First-principles data

crystal & space group & system & measured & theory & remark & result \\
\hline
Mg$_{3}$Cd$_{2}$Zn$_{3}$Se$_{8}$ & No. 35 & - & - & PBEsol & - & formation energy -0.83 eV/atom \\
MgZnO$_{2}$ & No. 160 & - & MgZnO2 (alloy, P63mc): band gap 4.5 eV (film) & r2SCAN & - & calculated smallest direct gap 2.216 eV \\
Pt$_{3}$CoSi$_{4}$ & No. 11 & +2% biaxial strain in the (010) plane & - & PET-OMAD-S (machine-learned potential) & - & energy relative to the unstrained cell 6.590 meV/atom; mean in-plane stress, positive in tension 3.720 GPa \\
Ga$_{2}$NP & No. 187 & - & - & r2SCAN & - & density of states within about 0.2 eV of the Fermi level 0.018 states/eV per atom \\
TiNbO$_{4}$ & No. 119 & +1.6% uniaxial strain along [110] & - & r2SCAN & - & net magnetic moment 0.12 μB/atom \\
MoZrN$_{2}$ & No. 187 & - & - & MACE-MPA-0 (machine-learned potential) & doubtful: it relaxed to a cell whose proportions differ from the given one's by over 8% & formation energy -0.87 eV/atom \\
Cd$_{5}$S$_{2}$SeTe$_{2}$ & No. 160 & -0.75% uniaxial strain along [0001] & - & HSE06 & - & calculated band gap 0.89 eV \\
Cd$_{2}$SSe & No. 115 & P-4m2 order with 67% unlike pairs & - & r2SCAN & - & density 5.139 g/cm³; mean distance to the nearest neighbour 2.582 Å \\
Nb$_{2}$O$_{5}$ & No. 59 & -3% biaxial strain in the (010) plane & unstrained Nb2O5 (orthorhombic, Pbam): band gap 3.5 eV & LDA & - & calculated smallest direct gap 2.528 eV \\
TaAlCo4 & F-43m & - & - & MACE-MPA-0 (machine-learned potential) & without LO-TO splitting & highest zone-center phonon frequency 364 cm-1 \\
hexagonal delafossite CuScO$_{2}$ & - & -1% biaxial strain in the (0001) plane & - & PBE & - & energy relative to the unstrained cell 2.069 meV/atom; mean in-plane stress, positive in tension -2.267 GPa \\
HfZrTi$_{2}$O$_{8}$ & No. 21 & -1.5% uniaxial strain along [010] & - & r2SCAN & - & energy relative to the unstrained cell 1.348 meV/atom; uniaxial stress, positive in tension -2.066 GPa \\